rubidium ferrite (RbFeO₂) (Pna2₁) by PBE+U => maximum site-projected spin moment 4.110 μ_B; vs measured: RbFeO2 (Pbca): ordered moment 3.925 μB (for Fe, neutron powder diffraction)
Ca₂Ni₂Zn (C2/c) by DFT (PBE) => maximum site-projected spin moment 0.000 μ_B
BaRhFeO4 (Pmmn) by PBE+U => maximum site-projected spin moment 4.260 μ_B
wolframite nickel tungstate, antiferromagnetic order between adjacent (001) planes by vdW-DF => maximum site-projected spin moment 1.557 μ_B, energy with respect to the ferromagnetically initialized state -10.88 meV per Ni atom; vs measured: NiWO4 (P2/c): ordered moment 2.25 μB (single crystal, for Ni, single-crystal neutron diffraction)
MnFe₂V₂O₈ (Cmce) by PBE+U => maximum site-projected spin moment 4.570 μ_B
Mg₃CdNi₄O₈ (Pm), lattice parameters set to Mg₃CdZn₄O₈ values by DFT (r2SCAN) => maximum site-projected spin moment 1.627 μ_B
RbKCrF₅ (C2/m) by DFT (r2SCAN) => maximum site-projected spin moment 2.850 μ_B
Mn₂Co₄GeSb (R-3m), -3% biaxial (0001) strain at constant perpendicular cell length by DFT (LDA) => maximum site-projected spin moment 2.878 μ_B, ΔE vs. the undeformed cell 35.70 meV atom⁻¹, average of the two in-plane principal stresses (tension taken as positive) -17.33 GPa
CuAgCr2Ti2S8 (Imm2), +3% uniaxial strain along [100], other dimensions held by DFT (PBEsol) => maximum site-projected spin moment 2.738 μ_B, ΔE vs. the undeformed cell 6.644 meV atom⁻¹, axial stress under uniaxial loading (tensile positive) 4.137 GPa
nickel orthosilicate (Ni₂SiO₄) (Fd-3m), (111) biaxial strain, ε = -1.2% by DFT (PBEsol) => maximum site-projected spin moment 1.556 μ_B, ΔE vs. the undeformed cell 2.995 meV atom⁻¹, average of the two in-plane principal stresses (tension taken as positive) -4.112 GPa; vs measured: Ni2SiO4 (Pnma): ordered moment 2.08 μB (for Ni, the larger of two sites' moments, at 2 K, by neutron diffraction, on a powder)
Cr2Pt3P2 (C2/c) by DFT (PBE) => maximum site-projected spin moment 2.500 μ_B
RuCrCl₆, 2D sheet by hybrid DFT (HSE06) (remark: doubtful) => maximum site-projected spin moment 2.757 μ_B
LiCr2InF8 (I422) by DFT (PBEsol) => maximum site-projected spin moment 3.430 μ_B
GdInN₂ (R-3m), (0001) biaxial strain, ε = +3% by DFT (PBE) => maximum site-projected spin moment 6.753 μ_B, ΔE vs. the undeformed cell 23.97 meV atom⁻¹, average of the two in-plane principal stresses (tension taken as positive) 8.760 GPa
FeNiO2 (C2/m) by DFT (PBEsol) => maximum site-projected spin moment 3.306 μ_B
H2FeO2, sheet, +1% biaxial strain in its plane by r²SCAN+rVV10 => maximum site-projected spin moment 3.679 μ_B